Task: estimate the r²SCAN result for NaLuS2 (C2/m).
Answer: cell volume per atom 21 A^3/atom
In experiments on NaLuS2 (R-3m), the volume is 21.69 Å³/atom (300 K, diffraction).

Task: estimate the constrained RPA (on r2SCAN's bands without spin) result for MgTiSeCl3 (P21/m).
Answer: on-site exchange interaction J of the frontier d bands in the constrained random-phase approximation 0.34 eV, ratio of the intersite electron-transfer energy cost to the hopping-induced orbital broadening 0.93, U/W (cRPA, frontier d bands) 1.66 and constrained-RPA on-site interaction U for the frontier d manifold 3.1 eV

Q: What does r2SCAN+U give for the iron aluminum fluoride FeAlF5 (C2/c)?
A: The density ρ is 3.62 g/cm3 and the ΔE vs. competing phases is 14 meV per atom.

Task: estimate the r²SCAN result for the lithium calcium silver carbide LiCaAgC4 (P1).
Answer: formation energy from the elements 0.2 eV per atom

Q: What does r²SCAN give for the zinc manganese oxide ZnMn3O4 (P21)?
A: The rigidity modulus is 26 GPa and the Young's modulus is 73 GPa.

Task: estimate the r2SCAN+rVV10 result for magnesium iodide (MgI2) (I-42d).
Answer: calculated band gap 4.2 eV

Q: What does r2SCAN+rVV10 give for PbSnO2 (P4mm)?
A: The total magnetic moment per atom is 0.0 Bohr magnetons per atom.

Task: estimate the GGA-PBE result for Sr2CoO3Br (P4/nmm).
Answer: calculated band gap 0.1 eV